formula, symmetry, case, functional, remark, result, observed
CuAg2C3N3S3, Cm, -, DFT (r2SCAN), -, lattice parameter a 7.083 Å; length of lattice vector b 12.27 Å; lattice constant c 6.064 Å; theoretical density 3.058 g/cm^3; nearest-neighbor distance averaged over all atoms 1.519 Å; β angle of the conventional unit cell 110.8 degrees, -
In2 S4 Te1, C2/m, "biaxial ε_∥ = -1.5%, (001) plane", HSE06+D3, -, lattice parameter a 12.39 Å; length of lattice vector b 3.827 Å; lattice constant c 9.598 Å; theoretical density 4.280 g/cm^3; nearest-neighbor distance averaged over all atoms 2.466 Å; shortest S–neighbor distance in the first coordination shell 2.394 Å, -
Cu2 Hf1 Rb2 S4, C222, +3% strain applied along the [001] axis, hybrid DFT (HSE06), -, lattice parameter a 5.745 Å; length of lattice vector b 13.41 Å; lattice constant c 5.939 Å; theoretical density 4.391 g/cm^3; nearest-neighbor distance averaged over all atoms 2.643 Å; shortest Hf–neighbor distance in the first coordination shell 2.381 Å, -
VPd3, Pm-3m, +2.4% biaxial strain in the (111) plane, DFT (r2SCAN), not the ground state, lattice parameter a 3.923 Å; theoretical density 10.19 g/cm^3; nearest-neighbor distance averaged over all atoms 2.740 Å; shortest Pd–neighbor distance in the first coordination shell 2.740 Å; first-shell Pd bond distance (max.) 2.807 Å, -
Bi1 La1 Rb2 Se4, P2/m, -, DFT (r2SCAN), -, lattice parameter a 7.603 Å; length of lattice vector b 4.397 Å; lattice constant c 8.364 Å; theoretical density 5.202 g/cm^3; nearest-neighbor distance averaged over all atoms 3.113 Å; β angle of the conventional unit cell 107.7 degrees, -
Ag3 Na1 Se4 Zr1, P4̄3m, -, DFT (r2SCAN), -, lattice parameter a 6.315 Å; theoretical density 4.971 g/cm^3; nearest-neighbor distance averaged over all atoms 2.639 Å, -
otavite (CdCO₃), -, external pressure of 1.5 GPa, DFT (r2SCAN), -, lattice parameter a 4.954 Å; lattice constant c 16.11 Å; theoretical density 5.017 g/cm^3; nearest-neighbor distance averaged over all atoms 1.490 Å; shortest Cd–neighbor distance in the first coordination shell 2.293 Å; first-shell Cd bond distance (max.) 2.293 Å, "CdCO3 (R-3c) at ambient pressure: a = 4.92, c = 16.295 Å (powder XRD); CdCO3 (calcite type (otavite), R-3c) at ambient pressure: density 5.0265 g/cm³ (299 K, X-ray diffraction)"
B1 Ba1 Br1 O3 Pb1, P3, -, DFT (r2SCAN), -, lattice parameter a 5.116 Å; lattice constant c 7.151 Å; theoretical density 4.950 g/cm^3; nearest-neighbor distance averaged over all atoms 1.971 Å; shortest Ba–neighbor distance in the first coordination shell 2.580 Å; first-shell Ba bond distance (max.) 2.580 Å, -
Pt1 Ta1, Cmcm, -, DFT (r2SCAN), -, lattice parameter a 2.802 Å; length of lattice vector b 10.37 Å; lattice constant c 4.572 Å; theoretical density 18.81 g/cm^3; nearest-neighbor distance averaged over all atoms 2.723 Å; shortest Ta–neighbor distance in the first coordination shell 2.723 Å, -
B2 Br1 I5, Pm, external pressure of 8 GPa, HSE06+D3, -, lattice parameter a 6.244 Å; length of lattice vector b 6.185 Å; lattice constant c 6.268 Å; theoretical density 5.813 g/cm^3; nearest-neighbor distance averaged over all atoms 2.028 Å; shortest Br–neighbor distance in the first coordination shell 1.881 Å, -
Br1 Cl1 O4 Pb2 Sb2, Amm2, +0.8% strain applied along the [001] axis, DFT (r2SCAN), -, lattice parameter a 5.474 Å; length of lattice vector b 5.657 Å; lattice constant c 12.72 Å; theoretical density 7.060 g/cm^3; nearest-neighbor distance averaged over all atoms 2.408 Å; shortest Cl–neighbor distance in the first coordination shell 3.171 Å, -
Ba1 Cu1 P3 Si2, P2₁/m, -, DFT (r2SCAN), -, lattice parameter a 4.558 Å; length of lattice vector b 10.20 Å; lattice constant c 6.960 Å; theoretical density 3.800 g/cm^3; nearest-neighbor distance averaged over all atoms 2.406 Å; β angle of the conventional unit cell 109.0 degrees, -
Ga1 In1 Mg2 Sr1, Fmm2, -, DFT (r2SCAN), -, lattice parameter a 6.499 Å; length of lattice vector b 6.522 Å; lattice constant c 12.28 Å; theoretical density 4.093 g/cm^3; nearest-neighbor distance averaged over all atoms 2.892 Å; average bond length from Sr to its 16 closest atoms 3.679 Å, -
Ag1 Al1 S2, R3̄m, -, DFT (r2SCAN), -, lattice parameter a 3.525 Å; lattice constant c 21.83 Å; theoretical density 4.219 g/cm^3; nearest-neighbor distance averaged over all atoms 2.369 Å; shortest Al–neighbor distance in the first coordination shell 2.405 Å; first-shell Al bond distance (max.) 2.405 Å, "Ag1 Al1 S2 (chalcopyrite, I-42d): density 3.94 g/cm³"
Cu2Al2S3Te, C2, +1.5% biaxial strain in the (100) plane, DFT (r2SCAN), -, lattice parameter a 11.94 Å; length of lattice vector b 5.559 Å; lattice constant c 5.569 Å; theoretical density 4.078 g/cm^3; nearest-neighbor distance averaged over all atoms 2.329 Å; shortest S–neighbor distance in the first coordination shell 2.281 Å, -
Ag1 F6 Rb1, R3̄m, external pressure of 1.5 GPa, DFT (r2SCAN), -, lattice parameter a 7.589 Å; lattice constant c 7.319 Å; theoretical density 4.194 g/cm^3; nearest-neighbor distance averaged over all atoms 2.010 Å; avg. NN distance at the Rb site (12 neighbors) 2.911 Å, -
NiB, Cmcm, -, DFT (r2SCAN), -, lattice parameter a 2.918 Å; length of lattice vector b 7.311 Å; lattice constant c 2.963 Å; theoretical density 7.304 g/cm^3; nearest-neighbor distance averaged over all atoms 1.935 Å, "a = 2.925, b = 7.396, c = 2.966 Å (diffraction, on the paper's own axes), density 7.13 g/cm³ (CrB type)"
Ga2 Mg1 O6 Sn1, P3̄m1, -, r²SCAN+D3(BJ), -, lattice parameter a 3.135 Å; lattice constant c 13.55 Å; theoretical density 5.450 g/cm^3; nearest-neighbor distance averaged over all atoms 1.922 Å, -
Mn2CoZn, P4mm, at 5 GPa, DFT (r2SCAN), -, lattice parameter a 2.945 Å; lattice constant c 5.820 Å; theoretical density 7.705 g/cm^3; nearest-neighbor distance averaged over all atoms 2.489 Å; shortest Co–neighbor distance in the first coordination shell 2.433 Å; first-shell Co bond distance (max.) 2.945 Å, -
P2 Pd1, C2/c, -, hybrid DFT (HSE06), -, lattice parameter a 6.873 Å; length of lattice vector b 5.831 Å; lattice constant c 5.859 Å; theoretical density 5.585 g/cm^3; nearest-neighbor distance averaged over all atoms 2.247 Å; β angle of the conventional unit cell 121.5 degrees, "density 5.631 g/cm³ (monoclinic, single crystal, X-ray density, single-crystal X-ray diffraction)"
MoCl6, P-31m, at 2 GPa, HSE06+D3, -, lattice parameter a 5.889 Å; lattice constant c 5.406 Å; theoretical density 3.156 g/cm^3; nearest-neighbor distance averaged over all atoms 2.269 Å; shortest Mo–neighbor distance in the first coordination shell 2.269 Å; first-shell Mo bond distance (max.) 2.269 Å, -
La2 S1 Sb1, C2/m, -, DFT (r2SCAN), -, lattice parameter a 6.271 Å; length of lattice vector b 6.272 Å; lattice constant c 6.262 Å; theoretical density 5.820 g/cm^3; nearest-neighbor distance averaged over all atoms 3.131 Å; average bond length from S to its 6 closest atoms 3.134 Å, -
Cu1 O6 Y3, P1̄, -, DFT (r2SCAN), -, lattice parameter a 3.579 Å; length of lattice vector b 5.393 Å; lattice constant c 6.826 Å; theoretical density 5.502 g/cm^3; nearest-neighbor distance averaged over all atoms 2.029 Å, -
tetragonal scheelite LuNbO₄, -, -, DFT (r2SCAN), -, lattice parameter a 5.134 Å; lattice constant c 10.82 Å; theoretical density 7.731 g/cm^3; nearest-neighbor distance averaged over all atoms 1.944 Å; shortest Lu–neighbor distance in the first coordination shell 2.286 Å; first-shell Lu bond distance (max.) 2.339 Å, -